[DFT (PBEsol)] TaV₂ Laves phase (No. 227), uniaxial [111] strain of -0.8%: volume per atom = 14.6 Å3/atom [measured: unstrained TaV2 (Fd-3m): volume 15.29 Å³/atom (diffraction)]
[DFT (r2SCAN)] wolframite-type MgWO₄, (010) biaxial strain, ε = -2%: a-axis length = 4.587 Å, length of lattice vector b = 5.786 Å, cell length c = 4.838 Å, crystallographic density D_x = 7.040 g/cm^3, average nearest-neighbour interatomic distance = 1.869 Å, minimum first-shell distance around O = 1.797 Å [measured: MgWO4 (P2/c): a = 4.688 Å (single crystal, 293 K, single-crystal X-ray diffraction, on the paper's own axes); unstrained MgWO4 (P2/c): density 6.89 g/cm³]
[PET-OMAD-S+D3(BJ) (machine-learned potential)] Al2AsSb (P3m1), +1% uniaxial strain along [1-100]: total energy per atom referenced to zero strain = 0.650 meV per atom, uniaxial stress (tension positive) = 0.811 GPa
[DFT (PBE)] ordered Ge₀.₅Si₂.₅N₄ (No. 6), (001) biaxial strain, ε = -2.4%: d_max from N to its first coordination shell = 1.832 Å
[DFT (LDA)] LaPO₄ (No. 63) (remark: doubtful): electron effective mass m* = 5.14 m0
[HSE06@PBE] La₄ZrSi₂O₁₂ (No. 148), (0001) biaxial strain, ε = -1.6%: theoretical E_g (direct) = 6.244 eV
[DFT (PBEsol)] BiS₂ (No. 12), uniaxial ε_[100] = +1.6%, ε_⊥ = 0: total energy per atom referenced to zero strain = 1.858 meV per atom, uniaxial stress (tension positive) = 1.675 GPa
[DFT (r2SCAN)] Zr₂InC MAX phase, (0001) plane strained biaxially by +2%, remaining dimensions unchanged: average nearest-neighbour interatomic distance = 2.551 Å, minimum first-shell distance around In = 3.217 Å, d_max from In to its first coordination shell = 3.429 Å